Formula & Symmetry & Case & measured & Theory & Remark & Result \\
\hline
KMg4Sb3 & R-3m, No. 166 & +2% (0001) biaxial strain & - & HSE & - & min. optical phonon freq. at Γ (imag. as negative) 48.35 cm^-1 \\
MgCd3Te3S & Cm, No. 8 & - & - & PET-MAD-S 1.6 (machine-learned potential) & - & mean atomic volume 32.0 Å³/atom \\
rock-salt GaTe & - & - & GaTe (C2/m): volume 29.94 Å³/atom (diffraction) & PET-MAD-S 1.6 (machine-learned potential) & - & mean atomic volume 25.2 Å³/atom \\
Ga7NP3Sb3 & R3m & - & - & r²SCAN & - & density of states within about 0.4 eV of the Fermi energy 0.105 states/eV per atom \\
CN & Pnnm, No. 58 & - & - & r²SCAN & - & min. optical phonon freq. at Γ (imag. as negative) 297.1 cm^-1; lattice thermal conductivity (κ_xx + κ_yy + κ_zz)/3 at 300 K 475.1 W/mK; average lattice thermal conductivity of the isotopically pure crystal at 300 K 485.2 W/mK \\
Ta2RhPd & P4/mmm, No. 123 & - & - & SOGGA11 & - & mean atomic volume 16.2 Å³/atom \\
AuSnSb2 & Cmmm & at 1 GPa & - & HSE & - & density of states within about 0.2 eV of the Fermi energy 0.407 states/eV per atom; avg. Fermi velocity v_F 9.977 10⁵ m/s \\
MgY2Cu & P4/mmm, No. 123 & - & - & HSE & - & mean atomic volume 24.8 Å³/atom \\
ScAgO2 & P63/mmc & +1% biaxial strain in the (0001) plane, other dimensions held & - & vdW-DF-cx & - & computed minimum vertical band gap 2.537 eV \\
ZnHg4S4Te & I-4, No. 82 & - & - & vdW-DF-cx & doubtful: it includes the strain energy of another functional's geometry & E_f -0.26 eV per atom \\
Tl2MgF4 & I4/mmm, No. 139 & - & - & HSEsol & - & computed band gap E_g 4.56 eV \\
Pb4CdSe5 & R-3m, No. 166 & - & - & GGA-PBEsol & doubtful: the gap is so narrow that the bands may be inverted & CBM effective mass 0.11 m_e \\